Q: What does revM06 give for Cs₂N₃I [P4/mbm, no. 127]?
A: The computed direct band gap is 6.650 eV.

Q: What does HSE06 give for In₂SbS [P4/mmm, no. 123]?
A: The DOS within ~0.2 eV of E_F is 0.265 states/eV per atom, the G_Hill is 32.38 GPa, the Young's modulus (Voigt–Reuss–Hill average) is 82.62 GPa, the second-order elastic constant C11 is 109.9 GPa, the second-order elastic constant C12 is 58.53 GPa and the second-order elastic constant C13 is 25.53 GPa.

Task: estimate the optB86b-vdW result for LaAuSe₂ [C2/m, no. 12] (-3% biaxial strain in the (001) plane).
Answer: E_strain 8.725 meV per atom and ⟨σ_∥⟩ (tension positive) -1.574 GPa

Q: What does rVV10 give for Ti₂SSeTe₂ [P3m1, no. 156]?
A: The second-order elastic constant C33 is 44.70 GPa, the second-order elastic constant C44 is 9.09 GPa and the Poisson's ratio ν_H in the Hill approximation is 0.274.

Task: estimate the MACE-MPA-0 (machine-learned potential) result for chalcopyrite AgGaS2 [I-42d] (+1.2% uniaxial strain along [110]).
Answer: average volume per atom 22 Å^3/atom
Experimentally, unstrained AgGaS2 (I-42d) has a volume of 21.15 Å³/atom (diffraction).

Q: What does PBEsol give for BaSrBi2B2S8 [Cm]?
A: The orientationally averaged effective hole mass (harmonic average) is 0.621 mₑ and the max. Γ phonon freq. (computed cell) is 896.2 1/cm.

Q: What does TPSS give for ZnMoPt₆ [P4/mmm, no. 123]?
A: The DOS within ~0.2 eV of E_F is 0.675 states/eV per atom.

Q: What does N12 give for HfZrNiS4 [Cm]?
A: The shear sound speed (polycrystalline) is 2.766 km/s and the Debye temperature Θ_D from the average sound velocity is 347.4 K.

Task: estimate the LDA result for C15b MgCu₄Sn.
Answer: heat of formation -0.2 eV atom⁻¹

Task: estimate the revTPSS result for Na₃AgTe [P6₃/m, no. 176] (remark: doubtful: it includes the strain energy of another functional's geometry).
Answer: heat of formation -0.4 eV atom⁻¹

Q: What does HSE06 give for BaAu₂Zn₂ [I4/mmm, no. 139]?
A: The heat of formation is -0.5 eV atom⁻¹.

Q: What does r2SCAN give for PbHgS₂ [P3̄m1, no. 164]?
A: The average volume per atom is 24 Å^3/atom.

Task: estimate the LDA (VWN) result for YNi₄Ga [Cmmm, no. 65].
Answer: DOS within ~0.2 eV of E_F 0.563 states/eV per atom

Task: estimate the HSE06 result for KSnH [Ama2, no. 40] (-1% biaxial strain in the (001) plane).
Answer: computed direct band gap 0.921 eV, E_strain 0.632 meV per atom and ⟨σ_∥⟩ (tension positive) -0.383 GPa

Task: estimate the r2SCAN+D3(BJ) result for HfTa₂MoO₆ [R3, no. 146] (remark: doubtful: it includes the strain energy of another functional's geometry).
Answer: heat of formation -2.4 eV atom⁻¹

Task: estimate the PBEsol result for KNa2SbSeS3 [Cm].
Answer: computed E_gap 1.8 eV